Calculated properties

When Co1 Pd2 Pt1 Si5 [P3m1, trigonal] (uniaxial strain ∥ [0001]: -3%) is calculated with r²SCAN, the atomic volume is 15 Å3/atom.

When Au3 Ga1 Mg4 [R$\bar{3}$m, rhombohedral] is calculated with BLYP, the atomic volume is 19 Å3/atom.

We ran r²SCAN on Co5PtNi2 [I4/mmm] and found that its atomic volume is 11 Å3/atom.

We ran AM05 on ordered Mg$_{0.25}$Cd$_{0.75}$O [Pmmm, orthorhombic] (under biaxial strain of +1.5% in the (001) plane) and found that its atomic volume is 12 Å3/atom.

When C$_{10}$H$_{8}$BrN$_{3}$O$_{2}$ [P2$_{1}$/m, monoclinic] (under biaxial strain of +2% in the (001) plane) is calculated with rVV10, the atomic volume is 11 Å3/atom. As measured, unstrained C10H8BrN3O2 (P21/m) has a volume of 11.25 Å³/atom (295 K, diffraction).

When N2 Se2 Sr5 [C2/m, monoclinic] (at 2 gigapascals) is calculated with PET-OMat-S (machine-learned potential), the atomic volume is 26 Å3/atom.

When Au8 Ta1 V3 [Immm, orthorhombic] is calculated with SevenNet-0 (machine-learned potential), the atomic volume is 17 Å3/atom.

When Cd1 Hg1 S1 Se1 [Ima2, orthorhombic] is calculated with Stillinger-Weber (force field), the atomic volume is 26 Å3/atom.

We ran HSE06 on In5 Ir2 [C2/c, monoclinic] and found that its atomic volume is 21 Å3/atom.

When C$_{8}$H$_{8}$Fe$_{2}$N$_{8}$O$_{4}$S$_{2}$ [P$\bar{1}$, triclinic] (at 0.5 gigapascals) is calculated with r2SCAN+D3(BJ), the atomic volume is 12 Å3/atom. Measurements on C8H8Fe2N8O4S2 (P-1) at ambient pressure find a volume of 12.20 Å³/atom (183 K, diffraction).

We ran rev-vdW-DF2 on Ba1 In2 O4 [I4/mmm, tetragonal] and found that its atomic volume is 15 Å3/atom. Experimentally, Ba1 In2 O4 (P21/c) has a volume of 14.68 Å³/atom (diffraction).

When Al1 C1 N2 Ti4 [P$\bar{6}$m2, hexagonal] is calculated with MACE-MPA-0 (machine-learned potential), the atomic volume is 12 Å3/atom.